Simulation summary

Task: estimate the DFT-PBEsol result for a C2 Nb1 Ti1(11-20) slab (space group R-3m) (6.2-Å-thick slab).
Answer: E_vac − EF 3.97 eV

Task: estimate the DFT-PBEsol result for the (110) surface of RuO2 (space group Pa-3) (3.4 Å film).
Answer: E_vac − EF 5.20 eV
When RuO2 (P42/mnm) is measured, the work function is 4.9 eV.

Q: What does DFT-PBEsol give for a two-dimensional structure of Nb1 S1 Se1 (remark: doubtful)?
A: The E_vac − EF is 5.87 eV.

Task: estimate the DFT-PBEsol result for a rock-salt TiC(001) slab (space group Fm-3m) (8.6-Å-thick slab).
Answer: E_vac − EF 4.52 eV
When it is measured, the work function is 3.8 eV ((001) face, experiment quoted from Oshima et al.).

Q: What does DFT-PBEsol give for an ordered Hf₀.₅Ti₀.₅C(110) slab (space group P4/mmm) (4.5-Å-thick slab)?
A: The E_vac − EF is 3.51 eV.

Task: estimate the DFT-PBEsol result for the (010) surface of CoNiB (space group Ima2) (9.8 Å film).
Answer: E_vac − EF 4.40 eV

Q: What does DFT-r2SCAN give for an ordered W₀.₇₅Mo₀.₂₅(0001) slab (space group R-3m) (3.7-Å-thick slab)?
A: The E_vac − EF is 4.06 eV.

Task: estimate the PBE+D3(BJ) result for a sheet of SnGeSb4Te8 (space group Cm) (2 layers) (remark: doubtful).
Answer: E_vac − EF 4.96 eV

Task: estimate the DFT-PBE result for an As1 Bi1 Ni2(11-20) slab (space group P-6m2) (7.6-Å-thick slab).
Answer: E_vac − EF 4.55 eV

Task: estimate the DFT-PBE result for Nb substituting for Mo in a sheet of ZrMo2O8 (16.7% Nb) (remark: doubtful: the cell's symmetry or starting geometry may have kept it from a lower structure).
Answer: E_vac − EF 8.57 eV

Q: What does DFT (LDA) give for an Ag1 Hg2 In1 Y4(11-20) slab (space group R-3m) (12.9-Å-thick slab)?
A: The E_vac − EF is 3.17 eV.

Task: estimate the DFT-PBE result for a Fe1 Mn1 Ni1(110) slab (space group I4mm) (6.9-Å-thick slab) (remark: not the ground state).
Answer: E_vac − EF 4.33 eV

Q: What does DFT (LDA) give for a Mg3 Sn1(111) slab (space group Pm-3m) (12.8-Å-thick slab)?
A: The E_vac − EF is 3.80 eV.

Q: What does DFT (LDA) give for a two-dimensional structure of Se8 Ta3 V1 (space group C2/m) (2 layers thick)?
A: The E_vac − EF is 5.27 eV.

Q: What does DFT-PBEsol give for a Ba1 Tl2(10-10) slab (space group P6₃/mmc) (18.2-Å-thick slab)?
A: The E_vac − EF is 3.96 eV.

Task: estimate the DFT-PBEsol result for the (001) surface of Li (space group Fm-3m) (4.3 Å film).
Answer: E_vac − EF 3.35 eV
Experimentally, Li (Im-3m) has a work function of 2.9 eV.